{"formula": "CuInS₂", "sg": "R3m", "case": "(112̄0) face, slab thickness = 5.8 Å", "xc": "r2SCAN+D4", "calculated lowest direct bandgap [eV]": 0.394, "experiment": "bulk CuInS2 (I-42d): band gap = 1.5 eV (optical absorption and thermoreflectance)"}
{"formula": "Ga2S2Se", "sg": "I41md", "case": "neutral S vacancy, 40-atom cell, from the pure elements", "xc": "r²SCAN", "formation energy E_f [eV]": 2.58}
{"formula": "Ca₄Ag₃Ge", "sg": "R3̄m", "case": "neutral point defect V_Ca (8-fold site), 32 atoms per supercell", "xc": "r²SCAN", "density of states within about 0.4 eV of the Fermi energy [states/eV per atom]": 0.412}
{"formula": "MgRh₂NiC", "sg": "P4/mmm", "case": "point defect Ag_Rh, substitution level 1/12", "xc": "LDA", "density of states within about 0.4 eV of the Fermi energy [states/eV per atom]": 0.423}
{"formula": "MgCu₂SiS₂Se₂", "sg": "Fmm2", "xc": "PET-OMat-S (machine-learned potential)", "compression modulus [GPa]": 67}
{"formula": "RbTlS", "sg": "P3m1", "case": "(11-20) surface, 4.3 Å film", "xc": "BLYP+D3", "remark": "doubtful: it includes the strain energy of another functional's geometry", "γ_surf [J/m²]": 0.38}
{"formula": "ordered Sr₀.₅Ca₀.₅Ga₂O₄", "sg": "Imm2", "case": "neutral point defect Fᵢ, 28 atoms per supercell", "xc": "HSE", "largest displacement of a host atom [angstrom]": 0.750}
{"formula": "BaMgO₂", "sg": "Pnma", "case": "(010) face, slab thickness = 8.7 Å", "xc": "LDA", "remark": "doubtful: it includes the strain energy of another functional's geometry", "γ_surf [J/m²]": 1.50}